First-principles data

When B11 ZrAg (space group P4/nmm, #129) (at 9 GPa) is calculated with optB88-vdW, the density of states N(E) averaged over approximately E_F ± 0.2 eV is 0.533 states/eV per atom and the Fermi velocity averaged over the Fermi surface is 5.267 10⁵ m/s. When cubic ScZn (space group Fd-3m, #227) is calculated with WC, the density of states N(E) averaged over approximately E_F ± 0.2 eV is 1.490 states/eV per atom and the Fermi velocity averaged over the Fermi surface is 1.947 10⁵ m/s. We ran DFT-r2SCAN on Ti2CuAg (space group P4/mmm) and found that its density of states N(E) averaged over approximately E_F ± 0.2 eV is 1.286 states/eV per atom. In experiments on Pt (Fm-3m) at ambient pressure, the plasma energy is 5.15 eV (Drude fit by eye to infrared optical constants). We ran DFT-PBE on face-centered cubic platinum (at 1.5 GPa) and found that its density of states N(E) averaged over approximately E_F ± 0.2 eV is 1.877 states/eV per atom, its Fermi velocity averaged over the Fermi surface is 4.127 10⁵ m/s, its Drude ħω_p (rms average over x, y and z) is 8.568 eV and its ρ × λ (directional average) is 3.568 10⁻¹⁶ Ω m². When trigonal HfMoCO (space group P3m1, #156) is calculated with PW91, the density of states N(E) averaged over approximately E_F ± 0.2 eV is 0.424 states/eV per atom and the Fermi velocity averaged over the Fermi surface is 2.306 10⁵ m/s. We ran WC on B2 AuZn (+0.5% uniaxial strain along [111]) and found that its density of states N(E) averaged over approximately E_F ± 0.2 eV is 0.233 states/eV per atom, its Fermi velocity averaged over the Fermi surface is 15.22 10⁵ m/s, its Drude ħω_p (rms average over x, y and z) is 9.502 eV, its intraband plasma energy for polarisation parallel to the basal plane is 9.488 eV, its intraband plasma frequency ω_p (E ∥ c) is 9.531 eV and its ρ × λ (directional average) is 8.102 10⁻¹⁶ Ω m². We ran DFT (LDA) on rhombohedral SiTaC2 (space group R-3m, #166) and found that its density of states N(E) averaged over approximately E_F ± 0.2 eV is 0.263 states/eV per atom, its Fermi velocity averaged over the Fermi surface is 6.658 10⁵ m/s, its Drude ħω_p (rms average over x, y and z) is 5.806 eV, its intraband plasma energy for polarisation parallel to the basal plane is 5.507 eV, its intraband plasma frequency ω_p (E ∥ c) is 6.363 eV and its ρ × λ (directional average) is 10.50 10⁻¹⁶ Ω m². We ran PW91 on trigonal Pt2CuAl (space group P3m1, #156) (on the lattice of Ag2CuAl) and found that its density of states N(E) averaged over approximately E_F ± 0.2 eV is 0.406 states/eV per atom and its Fermi velocity averaged over the Fermi surface is 5.777 10⁵ m/s.